First-principles data

| compound | symmetry | system | theory | result | expt. |
|---|---|---|---|---|---|
| KCr4O8 | I4/m | - | r²SCAN | maximum local magnetic moment 1.94 μ_B; volume magnetization μ0M 0.75 T; modulus of the electron spin polarization P(EF) 100 % | saturation moment per atom = 0.68 μB |
| β-iron(II) molybdate | - | - | r2SCAN+U | theoretical smallest direct gap 1.80 eV | - |
| Ti3Ta6C7Br2 | No. 156 | - | r2SCAN+rVV10 | mass density 10.52 g/cm^3; energy relative to competing phases 32 meV atom⁻¹; crystal binding energy relative to isolated atoms 7.68 eV/atom; DOS at EF 0.27 per eV per atom | - |
| intermetallic Nb5VSn2 | No. 115 | without spin polarization | PBE | B0 162 GPa | - |
| SrGe(PO4)2 | No. 12 | - | r²SCAN | theoretical smallest direct gap 5.44 eV | - |
| CaMn2N2 | P-4m2 | - | r²SCAN | mass density 4.21 g/cm^3; crystal binding energy relative to isolated atoms 4.31 eV/atom | - |
| Li2WTcO6 | R3 | transition: Néel | r2SCAN linear response, mean field | mean-field Néel temperature T_N from linear-response theory 134 K | - |
| strontium hafnium chloride (SrHfCl6) | No. 70 | - | PBE | formation energy -2.11 eV/atom | - |
| barium lutetium fluoride (BaLuF5) | No. 125 | - | r²SCAN | formation energy -4.31 eV/atom | - |
| vanadium oxide (V5O11) | No. 2 | - | r²SCAN | maximum local magnetic moment 1.34 μ_B; volume magnetization μ0M 0.17 T; energy by which FM order is favored over the best competing order 3 meV per magnetic atom | - |
| intermetallic URh2In | No. 139 | - | r²SCAN | formation energy -0.59 eV/atom | - |
| RuTeSe | No. 10 | - | r²SCAN | mass density 8.12 g/cm^3; crystal binding energy relative to isolated atoms 4.08 eV/atom; DOS at EF 0.03 per eV per atom | - |
| Li2MnTeSe | I212121 | - | r²SCAN | max. AM spin splitting 0.47 eV; average AM spin splitting 0.069 eV; altermagnetic (AM) stabilisation energy ΔE = min(E_non-AM) − min(EAM) 17.8 meV per magnetic atom | - |
| lithium bismuth iodide (Li5BiI4) | No. 12 | - | HSE06 | theoretical smallest direct gap 1.62 eV | - |
| silicon mononitride (SiN) | No. 36 | - | r²SCAN | theoretical smallest direct gap 2.66 eV | - |
| palladium rhodium oxide (PdRhO4) | No. 10 | double counting: following, kelvin: 600 | PBEsol+DMFT at 600 K | relative DMFT spectral weight of the magnetic ions at the poorer gap edge (taken as 0 for no gap or a gap set by a wide band) 0.0 % | - |
| CaPd2As2 | I4/mmm | - | r²SCAN | B0 97 GPa | - |
| ZrSe3 | P21/m | - | r2SCAN+rVV10 | formation energy -1.24 eV/atom | - |
| thallium manganese telluride (TlMnTe2) | No. 194 | - | r²SCAN | mass density 7.32 g/cm^3; crystal binding energy relative to isolated atoms 2.90 eV/atom; DOS at EF 0.393 per eV per atom | - |
| lithium copper selenide (LiCuSe) | No. 186 | - | PBE | formation energy -0.65 eV/atom | - |
| nickel carbodiimide (NiCN2) | No. 58 | - | r²SCAN | net magnetic moment μ 0.00 μB/atom | - |
| iron fluoride (Fe4F13) | No. 115 | - | r2SCAN+U | mass density 2.81 g/cm^3; energy relative to competing phases 23 meV atom⁻¹ | - |
| scheelite-type potassium periodate | - | - | r2SCAN+rVV10 | cell volume per atom 16.6 A^3/atom | volume = 17.49 Å³/atom (diffraction) |
| mercurous oxide (Hg2O) | No. 56 | - | r2SCAN+rVV10 | formation energy -0.25 eV/atom | - |
| cesium chromium triiodide (CsCrI3) | No. 60 | - | r2SCAN+rVV10 | maximum local magnetic moment 3.67 μ_B; volume magnetization μ0M 0.00 T; energy by which FM order is favored over the best competing order -9 meV per magnetic atom | ordered moment = 3.16 μB (β, for Cr, 1.2 K, neutron diffraction) |
| VRu | Pmma | - | r²SCAN | mass density 9.40 g/cm^3; energy relative to competing phases 6 meV atom⁻¹; crystal binding energy relative to isolated atoms 5.81 eV/atom; DOS at EF 0.44 per eV per atom | - |
| orthorhombic calcium hafnate | No. 62 | - | PBE | net magnetic moment μ 0.00 μB/atom | - |
| U9C3P2S4 | No. 164 | - | r²SCAN | cell volume per atom 20.1 A^3/atom | - |
| molybdenum(V) oxide (Mo2O5) | No. 11 | - | r2SCAN+U | current spin polarization along the optimal direction 0.0 %; max. AM spin splitting 0.00 eV; average AM spin splitting 0.000 eV | - |
| zinc chromium oxide (Zn2CrO4) | No. 227 | - | r2SCAN+U | maximum local magnetic moment 1.56 μ_B; volume magnetization μ0M 0.00 T; energy by which FM order is favored over the best competing order -2 meV per magnetic atom | - |
| TcRhGeAs | No. 11 | - | PBEsol | cell volume per atom 14.9 A^3/atom | - |
| LaNi2AsN | No. 63 | - | r²SCAN | theoretical VBM–CBM gap 0.00 eV | band gap = 0 eV (metallic, no gap) |